Computed values

LAK gives CoCu in R-3m a formation energy of 0.1 eV/atom.
GGA-PBEsol gives VGe3 in Pm-3n a formation energy of 0.1 eV/atom.
LAK gives CaZn2Sb2 in P-3m1 (remark: doubtful: it includes the strain energy of another functional's geometry) a formation energy of -0.5 eV/atom.
PET-OMat-S (machine-learned potential) predicts that Si2CGe in P3m1 has a formation energy of 0.3 eV/atom.
GGA-PBEsol gives orthorhombic KNbO3 (starting from the Amm2 structure) a formation energy of -2.7 eV/atom. Measurements on it find a formation enthalpy of -1336 kJ/mol (orthorhombic perovskite, powder, 298 K, oxide melt solution calorimetry with thermochemical cycle).
PBE+D2 gives VSi in F-43m (remark: doubtful: it includes the strain energy of another functional's geometry) a formation energy of 1.1 eV/atom.
GGA-PBEsol gives Mn2FeO3 in P-3m1 (remark: doubtful) a formation energy of -1.1 eV/atom.
GGA-PBEsol gives PtNi2IrGe2Si2 in Pm a formation energy of -0.5 eV/atom.
GGA-PBE gives Fe2PtNi in P2/m a formation energy of -0.1 eV/atom.
MACE-MPA-0 (machine-learned potential) predicts that Pb3SiO8 in Cmmm has a formation energy of -1.4 eV/atom.
PBE+D3(BJ) predicts that WSSe in R3m has a formation energy of -0.7 eV/atom.
DFT-LDA predicts that Mn4Zn3Pd in Im-3m has a formation energy of 0.2 eV/atom.
PET-OMat-S+D3(BJ) (machine-learned potential) gives ordered Ga0.5Al0.5N in P3m1 a formation energy of -1.1 eV/atom.
GGA-PBE gives AgCu7O4 in P2/m a formation energy of -0.3 eV/atom.
PET-OMat-S (machine-learned potential) predicts that Ni2CoSn in Fm-3m has a formation energy of 0.0 eV/atom.
GGA-PBE gives a sheet of GeBi2Se2Te2 (remark: doubtful: it includes the strain energy of another functional's geometry) a formation energy of -0.2 eV/atom.
GGA-PBE gives L11 AgSbTe2 a formation energy of -0.1 eV/atom. As measured, AgSbTe2 (Fm-3m) has a formation enthalpy of -44.5 kJ/mol, or -0.115 eV/atom (298 K, EMF).
SevenNet-l3i5 (machine-learned potential) gives K3Ta2NbO9 in P4/mmm a formation energy of -2.6 eV/atom.
r²SCAN predicts that a 2D sheet of GaSc3SeTe5 has a formation energy of -1.0 eV/atom.
TPSS predicts that PbTiO3 in I4/mcm (remark: doubtful: it includes the strain energy of another functional's geometry) has a formation energy of -2.4 eV/atom. When PbTiO3 (macedonite, P4mm) is measured, the formation enthalpy is -1198.7 kJ/mol (298.15 K).
DFT-LDA gives Zr3O in R32 (remark: doubtful: it includes the strain energy of another functional's geometry) a formation energy of -1.6 eV/atom.
r²SCAN predicts that Co4TiAl3 in Im-3m has a formation energy of -0.5 eV/atom.
GGA-PBEsol predicts that GaAlNAs in P3m1 has a formation energy of -0.3 eV/atom.
GGA-PBE predicts that Os2CdZn4Ga in R-3m has a formation energy of 0.3 eV/atom.
GGA-PBE predicts that PrNi4Bi12 in Im-3 has a formation energy of -0.1 eV/atom.
PET-OMat-S (machine-learned potential) predicts that Nb3CrC2N2 in Cm has a formation energy of -0.5 eV/atom.
GGA-PBEsol gives GeSc2Se2Te2 in P1 a formation energy of -1.0 eV/atom.
GGA-PBEsol gives ordered Cd0.5Zn0.5Al2O4 in F-43m a formation energy of -2.6 eV/atom.
DFT-LDA gives ordered AgIn0.5Al0.5O2 in P1 a formation energy of -1.8 eV/atom.
GGA-PBEsol gives calcite-type FeBO3 in R-3c (FM) a formation energy of -1.8 eV/atom.
MS2 gives a 2D sheet of BiSbSe3 a formation energy of -0.3 eV/atom.
GGA-PBE gives CaF2-type PtAl2 a formation energy of -0.9 eV/atom. Measurements on it find a formation enthalpy of -252 kJ/mol (quoted from the de Boer and Pretorius compilations).